DFT results

Experiment gives Se (P21/c) a volume of 28.47 Å³/atom (173 K, diffraction). PBEsol gives selenium [Pm3̄m] a volume of 21.6 Å³/atom. RPBE predicts that the InGaSbAs (112̄0) surface [R3m] (thickness t = 8.8 Å) has an ionization potential of 4.65 eV. r2SCAN gives the AuCu3-type YSn₃ (111) surface [Pm3̄m] (thickness t = 8.1 Å) a work function of 4.08 eV. HSEsol predicts that SnSi7C8 [R3m] has a calculated widest gap near the Fermi level of 1.121 eV and a calculated gap between filled and empty levels of 1.121 eV. PBE predicts that Ce replacing In (site 3 of 3) in In₃GaO₆ [R3] (dopant: Ce, 8.33%) has a calculated widest gap near the Fermi level of 1.323 eV and a calculated gap between filled and empty levels of 0.000 eV. PBEsol gives the Pt2Mo-type VNi₂ (001) surface (thickness t = 15.0 Å) a surface energy of 3.04 J/m2. PBEsol gives the potassium phosphide (101̄0) surface [P6₃/mmc] (thickness t = 9.9 Å) (remark: doubtful: it includes the strain energy of another functional's geometry) a surface energy of 0.41 J/m2. LDA gives B2 CoFe (remark: doubtful: it includes the strain energy of another functional's geometry) a formation energy of 0.03 eV/atom. PBE gives the InAlO₃ (001) surface [C2/m] (thickness t = 11.7 Å) a surface energy of 1.37 J/m2. r2SCAN+rVV10 predicts that the FeSi-type rhenium monosilicide (001) surface (thickness t = 4.8 Å) has a density of states within about 0.2 eV of the Fermi level of 0.546 states/eV per atom. In the lab, CdCr2S4 (Fd-3m) shows a Debye temperature of 415 K (spinel, 172 to 673 K, calorimetric, heat capacity). r2SCAN+rVV10 predicts that spinel CdCr2S4 [Fd-3m] has a Poisson's ratio (Hill average) of 0.338, a longitudinal speed of sound in a polycrystal of 5.681 km/s, a transverse speed of sound in a polycrystal of 2.810 km/s and an elastic Debye temperature of 350.6 K. LDA predicts that the Pd₂GeSi (100) surface [Pmn2₁] (thickness t = 7.0 Å) has a work function of 4.84 eV. rev-vdW-DF2 predicts that a 2D form of BaPbSn₂F₈ [C2/m] (thickness of 2 layers) has a cleavage energy of 0.35 J/m2. PBEsol predicts that YAl4N5 [C2/m] has a volume of 9.7 Å³/atom. Experimentally, SnSe (alpha phase monolayer, staggered black-phosphorus type, Pnma) has a band gap of 2.12 eV (monolayer, film, 4.2 K, scanning tunneling spectroscopy). HSE06 predicts that a 2D form of α-tin selenide [Pnma] (1L) (remark: doubtful: the k-points may have missed a band edge, or a crossing of bands) has a calculated band gap of 1.49 eV. SevenNet-l3i5 (machine-learned potential) predicts that a neutral S monovacancy in zinc sulfide [I4̄m2] (-1.2% biaxial (001) strain, 32-atom supercell, S-rich conditions) has a formation energy of 3.79 eV. SevenNet-0+D3(BJ) (machine-learned potential) predicts that a neutral Al monovacancy in AlGa₂N₃ [Imm2] (30-atom supercell, elemental reference states) has a formation energy of 9.90 eV. PBEsol gives the (10-10) surface of HfZr2CN2 [P-3m1] (11.2 Å film) a density of states within about 0.2 eV of the Fermi level of 0.325 states/eV per atom. optB88-vdW gives TaSnS₄ [P2/m] (remark: without LO-TO splitting) a highest zone-center phonon of 341 cm-1. LDA predicts that the ScCu₂AlO₄ (112̄0) surface [P3̄m1] (thickness t = 7.5 Å) has an ionization potential of 4.53 eV. PBE predicts that orthorhombic iron tetraboride (remark: doubtful: it includes the strain energy of another functional's geometry) has a formation energy of -0.17 eV/atom. When bulk AlAs (zincblende, F-43m) is measured, the smallest direct gap is 2.95 eV (300 K). HSE06@PBE gives the aluminum arsenide (110) surface (thickness t = 14.1 Å) a calculated smallest direct gap of 2.084 eV. PBEsol gives the VPtSi (110) surface [F4̄3m] (thickness t = 10.2 Å) (remark: doubtful) a work function of 4.70 eV. HSE06@PBE predicts that BiNbC₂ [R3m] has a calculated smallest direct gap of 1.372 eV. r2SCAN predicts that Cd4Se3S [P-43m] has a volume of 28.1 Å³/atom. r2SCAN+D3(BJ)-ATM gives a neutral N monovacancy (next to 6 Ti) in HfZrTi₄N₆ [P1̄] (24-atom supercell) a density of states within about 0.4 eV of the Fermi level of 0.394 states/eV per atom. Measurements on bulk AlP (zincblende, F-43m) find a band gap of 2.43 eV (300 K, indirect). AM05 gives the (10-10) surface of wurtzite AlP [P63mc] (16.7 Å film) a calculated band gap of 1.74 eV. HSE06@PBE gives the GeSiO₄ (010) surface [Cmmm] (thickness t = 6.1 Å) an ionization potential of 9.34 eV. WC predicts that the Pt₃Hg (111) surface [Pm3̄m] (thickness t = 4.6 Å) has a calculated band gap of 0.00 eV. MS2 gives a sheet of Ge3H (with Cl for the outermost H) an ionization potential of 6.15 eV. As measured, the (110) surface of InP (F-43m) has an electron affinity of 4.4 eV ((110) face, derived from the photoelectric threshold). HSE06@PBE gives the indium phosphide (110) surface (thickness t = 12.6 Å) an electron affinity of 3.98 eV. r2SCAN+D3(BJ) predicts that a 2D form of SnGeS₂Se₂ [Pm] (thickness of 2 layers) has a cleavage energy of 0.32 J/m2.